Simulation summary

formula & symmetry & method & result & experiment \\
\hline
double perovskite Ba$_2$CdTeO$_6$ & - & HSE06 & computed E$_g$^dir 2.97 eV & Ba2CdTeO6 (I4/m): band gap = 3.3 eV (powder, diffuse reflectance) \\
AgCu$_2$SbS$_4$ & I$\bar{4}$2m, No. 121 & HSE06 & computed E$_g$^dir 0.97 eV; computed SOC-corrected band gap 0.97 eV; theoretical density 4.76 g/cm3; energy relative to the most stable decomposition products 3 meV atom⁻¹ & - \\